Calculations on SiF4 (silicon(IV) fluoride) (space group C2/c) (using the GeF4 cell parameters) with evGW0@PBEsol yield a calculated min. direct gap of 13.62 eV.
Calculations on Li2MgSi (space group F-43m) with HSE06 yield a calculated min. direct gap of 2.643 eV.
With evGW@r2SCAN, we obtain for HgBr (mercury monobromide) (space group I4/mmm) (using the HgCl cell parameters) a calculated min. direct gap of 4.281 eV.
With GW (G0W0@r2SCAN), we obtain for CdO6Sc2Sn (space group R3) a calculated min. direct gap of 4.450 eV.
With evGW@r2SCAN, we obtain for Ge4Se3Te (space group Pm) (+1.6% axial strain in the [010] direction) a calculated min. direct gap of 1.141 eV.
Calculations on C7H9NO2Se (space group P1) (+1.2% axial strain in the [001] direction) with r2SCAN+D3(BJ) (remark: doubtful: the cell isn't fully relaxed) yield a calculated min. direct gap of 4.379 eV.
Calculations on Hg3MgS4 (space group R3m) with HSE06 yield a calculated min. direct gap of 0.946 eV.
Calculations on GeHf3O8 (space group I-42m) (using the Hf3SiO8 cell parameters) with HSE06 yield a calculated min. direct gap of 6.694 eV, a Hill-averaged shear modulus GH of 64.84 GPa, a Young's modulus (Voigt–Reuss–Hill average) of 179.1 GPa, a C11 of 436.0 GPa, a C12 of 238.5 GPa and a C13 of 138.2 GPa.
With HSEsol, we obtain for CdZrN2 (space group I41/amd) (on the lattice of MgZrN2) a calculated min. direct gap of 2.764 eV.
With PBEsol, we obtain for As2O6U (space group P-3m1) a calculated min. direct gap of 1.403 eV.
With r2SCAN, we obtain for Cu2GeSe3 (copper germanium selenide) (space group Cc) (shear strain of +2.4% between the [100] and [010] directions) (remark: doubtful: the gap is so narrow that the bands may be crossed or inverted) a calculated min. direct gap of 0.112 eV. Measurements on unstrained Cu2GeSe3 (Cc) find a band gap of 0.81 eV (300 K, optical absorption edge).
With DD-PBE0, we obtain for LaBiIn2O6 (space group Pmn21) a calculated min. direct gap of 4.185 eV and a median of the optical transition energies of 8.024 eV.
With HSE06, we obtain for Mn3B7O13Br (space group F-43c) (spins 120° order) a calculated min. direct gap of 4.795 eV, a largest single-site spin moment (m_max) of 4.602 Bohr magnetons and an energy difference ΔE with respect to the FM-initialised solution of -0.663 meV per Mn atom.
Calculations on cubic double perovskite barium yttrium niobate (+1% axial strain in the [111] direction) with LDA yield a calculated min. direct gap of 2.979 eV. In experiments on unstrained Ba2YNbO6 (Fm-3m), the band gap is 3.8 eV (powder, diffuse reflectance).
Calculations on Al4InP4Sb (space group R3m) (biaxially strained by +1% in the (0001) plane) with r2SCAN yield a calculated min. direct gap of 1.082 eV.
Calculations on Zn3Si2GeP6 (space group C2) with r2SCANh yield a calculated min. direct gap of 1.482 eV.
Calculations on BeCdS4Zn2 (space group I-42m) with HSE06 yield a calculated min. direct gap of 3.504 eV and a median of the optical transition energies of 7.518 eV.
Calculations on Mg7S5Se2 (space group R-3m) (biaxially strained by -2.4% in the (0001) plane) with HSE06 yield a calculated min. direct gap of 3.836 eV, a strain energy Es of 11.71 meV/atom and a mean in-plane normal stress in the tension-positive convention of -4.416 GPa.
Calculations on Ba2GeO6Ti (space group P4/mmm) (using the Ba2ZrGeO6 cell parameters) with MS1 yield a calculated min. direct gap of 2.048 eV.
Calculations on K4Pt2Te3Se (space group Cm) (+1.6% biaxial strain in the (100) plane) with HSE06 yield a calculated min. direct gap of 1.831 eV.
Calculations on CsKO4Os (space group I-4) (using the CsRbOsO4 cell parameters) with BLYP yield a calculated min. direct gap of 1.260 eV.
Calculations on Li6UO6 (hexalithium uranate) (space group R-3m) with DD-RSH-CAM yield a calculated min. direct gap of 6.581 eV.
Calculations on AlCuGa4Te8 (space group P-42m) with evGW0@r2SCAN (remark: doubtful) yield a calculated min. direct gap of 0.790 eV.
Calculations on ClFH4Na6 (space group C2/m) with optB88-vdW yield a calculated min. direct gap of 3.953 eV.